Calculated properties

Crystal; Symmetry; Case; Theory; Remark; Result; observed
YInGeMoS8; I-4m2; -; PBEsol; -; calculated bandgap energy 0.00 eV; -
YCo2Ge2(100); No. 139; thickness t = 3.9 Å; PBEsol; -; density of states within about 0.2 eV of the Fermi energy 0.960 states/eV per atom; -
Ti2S3Se; No. 156; -; r²SCAN+D3(BJ); -; "unit-cell edge length a 3.434 Å; cell length c 11.60 Å"; -
Ta2O5; Cmmm; (010) surface, 19.5 Å film; PBEsol; -; EA 4.72 eV; Ta2O5 (phase not stated): electron affinity = 3.3 eV
Nb2WCN2; No. 156; -; r2SCAN; doubtful; density of states within about 0.4 eV of the Fermi energy 0.152 states/eV per atom; -
manganese monophosphide; No. 62; -; PBEsol; -; E_form -0.72 eV atom⁻¹; formation enthalpy = -23 kcal/mol (298 K)
WMo3N4; P-6m2; neutral W vacancy, 32-atom cell, from the pure elements; PET-MAD-S 1.6 (machine-learned potential); -; defect formation enthalpy ΔH_f -0.19 eV; -
Li2H2SeO5; No. 4; -; MACE-MPA-0 (machine-learned potential); -; volume 12.0 Å^3/atom; volume = 11.30 Å³/atom (293 K, diffraction)
germanium; No. 164; substitutional Si dopant, doped at 1 in 36, biaxially strained by -2% in the (0001) plane; PBEsol; doubtful: it includes the strain energy of another functional's geometry; ΔE_sub 0.08 eV; -
YScInN3; Imm2; -; HSE03; -; calculated E_g (direct) 2.483 eV; -
4H-Ag; P63/mmc; (0001) surface, 16.7 Å film; PW91; -; calculated bandgap energy 0.00 eV; bulk Ag (Fm-3m): band gap = 0 eV (a metal, no gap)
Ga2NP; No. 156; -; optB88-vdW; -; density of states within about 0.2 eV of the Fermi energy 0.087 states/eV per atom; -